{"formula": "Ba2Mg4Ni2ZnCd", "sg": "P4mm, #99", "xc": "PET-OMat-S (machine-learned potential)", "volume [Å³/atom]": 24.9}
{"formula": "InGa3N2As2", "sg": "Cm", "case": "at 3 GPa", "xc": "r²SCAN", "volume [Å³/atom]": 17.2}
{"formula": "Nb2RuPd3Si4", "sg": "P-4m2, #115", "case": "pressure: 15 GPa", "xc": "DFT-LDA", "volume [Å³/atom]": 13.8}
{"formula": "Pb3Cd2S5", "sg": "I4/mmm", "case": "+0.75% biaxial strain in the (100) plane", "xc": "r²SCAN+rVV10", "volume [Å³/atom]": 24.1}
{"formula": "Na3Ba2SrAsSb2", "sg": "Amm2, #38", "xc": "r²SCAN", "volume [Å³/atom]": 32.8}
{"formula": "C7H5Br2NO2", "sg": "P-1, #2", "case": "pressure: 2 GPa", "xc": "r²SCAN+D3(BJ)-ATM", "volume [Å³/atom]": 10.8, "lab value": "C7H5Br2NO2 (P-1) at ambient pressure: volume = 12.35 Å³/atom (293 K, diffraction)"}
{"formula": "GaAl4N2As3", "sg": "R3m", "xc": "PET-OMat-S (machine-learned potential)", "volume [Å³/atom]": 18.1}
{"formula": "InGa6As6Sb", "sg": "R3m, #160", "case": "pressure: 2 GPa", "xc": "DFT-LDA", "volume [Å³/atom]": 22.9}
{"formula": "PbZn3SSe3", "sg": "Pmm2, #25", "case": "uniaxially strained by +0.5% along [010]", "xc": "r²SCAN", "volume [Å³/atom]": 25.2}
{"formula": "NaRuFeP2", "sg": "F222", "case": "F222 order", "xc": "GGA-PBEsol", "remark": "doubtful: it relaxed to a cell whose proportions differ from the given one's by over 8%", "volume [Å³/atom]": 14.3}
{"formula": "Nb2PdTe4", "sg": "C2/m, #12", "xc": "r²SCAN", "volume [Å³/atom]": 24.1}
{"formula": "Ag2HgSnS2Se2", "sg": "Fmm2", "xc": "TM", "volume [Å³/atom]": 26.0}
{"formula": "LaYNi4Ga2", "sg": "P-6m2, #187", "xc": "WC", "volume [Å³/atom]": 16.9}
{"formula": "Pd7Co", "sg": "I4/mmm", "xc": "MACE-MPA-0 (machine-learned potential)", "remark": "not the ground state", "volume [Å³/atom]": 15.0}
{"formula": "NaCdI3", "sg": "R-3", "case": "-2% biaxial strain in the (0001) plane", "xc": "HSE", "volume [Å³/atom]": 36.4}
{"formula": "Pd6Se", "sg": "R-3m, #166", "case": "uniaxially strained by +1% along [1-100]", "xc": "r²SCAN", "volume [Å³/atom]": 15.4}